Task: estimate the PBE result for FePtNi2 [Pmm2] (-3% biaxial strain in the (001) plane).
Answer: unit-cell edge length a 3.548 Å, b-axis lattice constant 3.601 Å, length of lattice vector c 7.606 Å, D_calc 12.59 g/cm³, mean nearest-neighbor separation 2.512 Å and shortest Fe–neighbor distance in the first coordination shell 2.491 Å

Task: estimate the SCAN result for gamma AlTi.
Answer: DOS near EF (about ±0.2 eV) 0.778 states/eV per atom and average electron speed at the Fermi level 4.120 10⁵ m/s

Q: What does PBEsol give for the vanadium copper germanide VCu2Ge [P4/mmm]?
A: The formation energy per atom is -0.1 eV per atom.

Task: estimate the PET-OMAD-S (machine-learned potential) result for the indium gallium aluminum phosphide In2Ga5AlP8 [P3m1].
Answer: Hill-averaged shear modulus GH 38.52 GPa, isotropic Young's modulus in the Voigt–Reuss–Hill (VRH) scheme 98.51 GPa, c11 127.4 GPa, c12 53.10 GPa, c13 37.24 GPa and c33 158.7 GPa

Task: estimate the rSCAN result for Cd2SeTe [P-6m2].
Answer: DOS near EF (about ±0.2 eV) 0.098 states/eV per atom

Task: estimate the PBE result for Co2PtNiSi4 [Pm] (at 1.5 GPa).
Answer: cell volume per atom 13 Å^3/atom

Task: estimate the PET-OMat-S+D3(BJ) (machine-learned potential) result for Al2SeS [P63mc].
Answer: Hill-averaged shear modulus GH 19.12 GPa, isotropic Young's modulus in the Voigt–Reuss–Hill (VRH) scheme 48.03 GPa, c11 97.82 GPa, c12 28.61 GPa, c13 9.06 GPa and c33 40.75 GPa

Q: What does PET-MAD-S 1.6 (machine-learned potential) give for GeSi2Sn [R3m]?
A: The min. optical phonon freq. at Γ (imag. as negative) is 62.54 cm^-1.

Q: What does rev-vdW-DF2 give for Mn2SbBr [R3m]?
A: The D_calc is 5.756 g/cm³, the mean nearest-neighbor separation is 2.543 Å, the unit-cell edge length a is 3.723 Å, the length of lattice vector c is 22.46 Å and the avg. NN distance at the Sb site (4 neighbors) is 2.661 Å.

Task: estimate the PBE result for Ge2Sn [P3m1] (biaxially strained by -2.25% in the (0001) plane, cell otherwise fixed).
Answer: calculated energy band gap 0.0 eV

Q: What does r²SCAN give for the barium tin oxide BaSnO3 [I4/m]?
A: The cell volume per atom is 17 Å^3/atom.
In the lab, BaSnO3 (Pm-3m) shows a volume of 13.87 Å³/atom (diffraction).

Q: What does r2SCAN+D4 give for fcc Ca?
A: The c44 is 18.46 GPa, the Hill-averaged Poisson ratio is 0.286, the polycrystalline P-wave velocity is 4.561 km/s, the vt (polycrystal) is 2.498 km/s and the ΘD (elastic) is 237.0 K.
When it is measured, the C44 is 14 GPa (single crystal), the Poisson's ratio is 0.31 (348 K), the longitudinal speed of sound is 4180 m/s (fcc (A1), 348 K), the transverse speed of sound is 2210 m/s, or 2.21 km/s (α (Cu type, fcc)) and the Debye temperature is 230 K (compiled low-temperature limit).

Q: What does r²SCAN give for the hafnium oxide HfO2 [Pca2_1]?
A: The calculated lowest direct band-gap energy E_dir is 5.162 eV.
As measured, HfO2 (monoclinic, P21/c) has a smallest direct gap of 5.61 eV (powder, 300 K, diffuse reflectance).

Q: What does PBEsol give for TaNb2Ru9 [P-3m1] (-1.6% biaxial strain in the (10-10) plane)?
A: The cell volume per atom is 14 Å^3/atom.

Task: estimate the AM05 result for GeSi [R-3m].
Answer: c33 170.9 GPa and c44 50.34 GPa

Q: What does SevenNet-l3i5 (machine-learned potential) give for the tantalum tungsten molybdenum phosphide TaWMoP3 [P-6m2] (P-6m2 site ordering, fraction of unlike pairs = 0%)?
A: The relative energy E_rel (reference: P3m1 ordering) is 4.130 meV/atom.

Task: estimate the r2SCAN+D3(BJ) result for WMoS2Se2 [Cm] (-1.5% biaxial strain in the (100) plane).
Answer: hole effective mass (harmonic mean over directions) 0.871 m₀, ΔE vs. the undeformed cell 7.489 meV/atom and mean biaxial stress (tension positive) -4.131 GPa

Q: What does GFN1-xTB (tight binding) give for In7AlN8 [P-42m]?
A: The cell volume per atom is 17 Å^3/atom.

Q: What does PBE give for CaTiMoO6 [P312] (-2% uniaxial strain along [0001])?
A: The cell volume per atom is 13 Å^3/atom.

Q: What does PBEsol give for the zirconium molybdenum oxide ZrMoO5 [I4mm]?
A: The calculated lowest direct band-gap energy E_dir is 0.809 eV.

Q: What does vdW-DF-cx give for PHF2 [P212121]?
A: The cell volume per atom is 12 Å^3/atom.

Q: What does PBEsol give for BaSrTi2O6 [P4/mmm] (+2.4% biaxial strain in the (100) plane, other dimensions held) (remark: without LO-TO splitting)?
A: The highest optical phonon frequency at Γ is 641 cm^-1.

Task: estimate the PBEsol result for the strontium gold indium nitride Sr4AuInN2 [Amm2] (uniaxially strained by +3.6% along [100]).
Answer: unit-cell edge length a 5.417 Å, b-axis lattice constant 3.696 Å, length of lattice vector c 19.61 Å, D_calc 5.838 g/cm³, mean nearest-neighbor separation 2.638 Å and shortest In–neighbor distance in the first coordination shell 2.958 Å

Task: estimate the PBEsol result for the Li-In-Bi compound Li2InBi [Fm-3m] (P = 2 GPa).
Answer: unit-cell edge length a 6.867 Å, D_calc 6.927 g/cm³, mean nearest-neighbor separation 2.973 Å and avg. NN distance at the Bi site (8 neighbors) 2.973 Å

Q: What does PBEsol give for the yttrium scandium nitride YSc4N5 [C2/m]?
A: The formation energy per atom is -2.0 eV per atom.

Task: estimate the MACE-MPA-0 (machine-learned potential) result for the magnesium calcium zinc oxide MgCaZnO3 [P3m1] (remark: without LO-TO splitting).
Answer: highest optical phonon frequency at Γ 547 cm^-1

Task: estimate the PBEsol result for alpha-Li3N (biaxially strained by +3% in the (10-10) plane, cell otherwise fixed).
Answer: min. optical phonon freq. at Γ (imag. as negative) -73.77 cm^-1

Q: What does PET-OMat-S (machine-learned potential) give for α-Ga2O3 [R-3c] (-2% biaxial strain in the (0001) plane)?
A: The min. optical phonon freq. at Γ (imag. as negative) is 141.1 cm^-1.

Q: What does HSE03 give for hexagonal FeSe [P63/mmc]?
A: The calculated energy band gap is 0.0 eV.

Q: What does EAM (force field) give for the Fe-Co-Ni compound Fe5Co4Ni [P4/mmm]?
A: The min. optical phonon freq. at Γ (imag. as negative) is 88.09 cm^-1.

Q: What does EAM (force field) give for the Fe-Co-Ni compound Fe3Co2Ni [P4/mmm]?
A: The cell volume per atom is 11 Å^3/atom.

Task: estimate the PBEsol result for AsIn3Sb2 [Imm2] (biaxial ε∥ = +1.5%, (001) plane).
Answer: cell volume per atom 33 Å^3/atom